r²SCAN+rVV10 gives La2O2Se (lanthanum oxyselenide) in I4/mmm ((001) biaxial strain, ε = -0.5%) a theoretical band gap of 2.9 eV.
MS0 predicts that BaLaPd2P2 in P-3m1 (under 3 GPa) has a theoretical band gap of 0.0 eV.
HSE06 hybrid DFT predicts that Ag2SrGeCl6 in R3 has a theoretical band gap of 4.4 eV.
HSE06 hybrid DFT predicts that CsBrF6 in R-3m has a theoretical band gap of 5.4 eV.
BEEF-vdW gives PdAu2Sn4 in R-3m a theoretical band gap of 0.0 eV.
HSE12 gives HfNi6Ge in P-6m2 a theoretical band gap of 0.0 eV.
HSEsol gives Ti2PtSi2 in Immm a theoretical band gap of 0.0 eV.
DFT-LDA gives CoNi3 in R-3m a theoretical band gap of 0.0 eV.
DFT (PBEsol) gives ordered Zn0.5Cd0.5Se0.5Te0.25S0.25 in P1 a theoretical band gap of 0.8 eV.
PBEsol+DMFT gives CoNi2 in I4/mmm ((001) biaxial strain, ε = +1%) a theoretical band gap of 0.0 eV.
EV93 predicts that Ag2ZnSiS2Se2 in Fmm2 has a theoretical band gap of 1.1 eV.
HSE06+D3(BJ) gives V2CAsP in P2/m a theoretical band gap of 0.0 eV.
DFT-LDA predicts that AuAg2Zn in P4/mmm has a theoretical band gap of 0.0 eV.
HSE06 hybrid DFT predicts that ordered W0.5Mo0.5Te2 in R3m has a theoretical band gap of 1.3 eV.
HISS gives MgZrIrIn in F-43m (-3% uniaxial strain along [110]) a theoretical band gap of 1.1 eV.
BEEF-vdW predicts that V2Co in I4/mcm has a theoretical band gap of 0.0 eV.
DD-PBE0 gives Cu2SiS3 in Imm2 a theoretical band gap of 1.1 eV. Experiment gives Cu2SiS3 (Cc) a band gap of 2.56 eV (powder).
HSE03 predicts that ZrS (zirconium monosulfide) in P4/nmm has a theoretical band gap of 0.0 eV. As measured, ZrS (NaCl type, Fm-3m) has a band gap of 0 eV (a metal, no gap).
r²SCAN+D3(BJ) gives Ca4AgAs in P2/m a theoretical band gap of 0.0 eV.
rMS-RPBEl gives LiNbO3-type magnesium metasilicate (under 3 GPa) a theoretical band gap of 5.9 eV. Experiment gives MgSiO3 (enstatite, Pbca) at ambient pressure a band gap of 8.8 eV (300 K, normal-incidence specular reflectance).
DFT (PBEsol) gives LaCuSb in P63mc (cell parameters taken from LaPtSb) a theoretical band gap of 0.0 eV.
HSE06 hybrid DFT gives ReNCl4 in I4 (at 2 GPa) a theoretical band gap of 1.7 eV.
DFT (PBEsol) predicts that Rh2FeGa in P4/mmm has a theoretical band gap of 0.0 eV.
DFT-LDA gives Ca2WS5 in C2 a theoretical band gap of 0.7 eV.